First-principles data

Task: estimate the DFT (LDA) result for Zr$_{4}$Mo$_{2}$ON in P$\bar{3}$m1 (remark: doubtful: it includes the strain energy of another functional's geometry).
Answer: formation energy -1.1 eV per atom

Task: estimate the revTPSS result for Hf$_{3}$Nb$_{4}$C$_{3}$N$_{4}$ in Cm.
Answer: density of states within about 0.4 eV of the Fermi level 0.327 states/eV per atom

Q: What does mBJ give for MgLaLuO4 in I4mm (remark: doubtful)?
A: The hole mass (harmonic mean over directions) is 3.106 m_e.

Task: estimate the DFT (PBE) result for Nb$_{2}$C in P$\bar{3}$m1 (+1.6% biaxial strain in the (0001) plane).
Answer: density of states within about 0.2 eV of the Fermi level 0.493 states/eV per atom, energy relative to the unstrained cell 10.18 meV/atom and mean in-plane stress, positive in tension 7.089 GPa

Q: What does SevenNet-l3i5 (machine-learned potential) give for SrMg$_{4}$Ti in P$\bar{6}$m2?
A: The shear modulus (Hill average) is 11.09 GPa, the Young's modulus (Hill average) is 29.70 GPa, the elastic constant C11 is 53.44 GPa, the elastic constant C12 is 28.07 GPa, the elastic constant C13 is 18.15 GPa and the elastic constant C33 is 44.52 GPa.

Q: What does DFT (PBEsol) give for CO$_{2}$ in C2/c?
A: The formation energy is -0.9 eV per atom.

Task: estimate the PBE+U result for K$_{2}$Pd$_{3}$CrO$_{6}$ in R$\bar{3}$m.
Answer: largest spin moment on one atom 2.930 μB

Task: estimate the DFT (PBEsol) result for α-Rh$_{2}$O$_{3}$ (+3% biaxial strain in the (0001) plane) (remark: doubtful: the gap is so narrow that the bands may be inverted).
Answer: hole mass (harmonic mean over directions) 1.907 m_e

Q: What does DFT (PBEsol) give for a 2D sheet of GaS?
A: The lattice constant a is 3.595 Å and the height between the outermost atoms is 4.639 Å.

Q: What does PBE+D3(BJ) give for NiPS$_{3}$ in C2/m (+6.75% shear strain between [100] and [010])?
A: The hole mass (harmonic mean over directions) is 0.821 m_e, the largest spin moment on one atom is 1.074 μB, the energy relative to the unstrained cell is 13.75 meV/atom and the shear stress is 3.675 GPa.
Experiment gives unstrained NiPS3 (monoclinic layered honeycomb, C2/m) an ordered moment of 1.05 μB (for Ni, quoted from earlier experiment).

Task: estimate the SCAN result for CoNi$_{3}$Si$_{2}$ in Pmc2$_{1}$ (+4.5% shear strain between [100] and [010]).
Answer: calculated band gap 0.0 eV

Q: What does PW91 give for Ga$_{7}$P$_{3}$Sb$_{4}$ in R3m?
A: The calculated band gap is 0.0 eV.